M-LiTa3O8: theory against experiment

Volume
- calculated, PBEsol: 11.42 Å³/atom
- calculated, r2SCAN+rVV10: 11.31 Å³/atom
- calculated, HSE06: 11.49 Å³/atom
- calculated, MACE-MPA-0 (machine-learned potential): 11.88 Å³/atom
- calculated, r2SCAN: 11.46 Å³/atom
- calculated, r2SCANh: 11.38 Å³/atom
- lab: 11.41 Å³/atom (diffraction)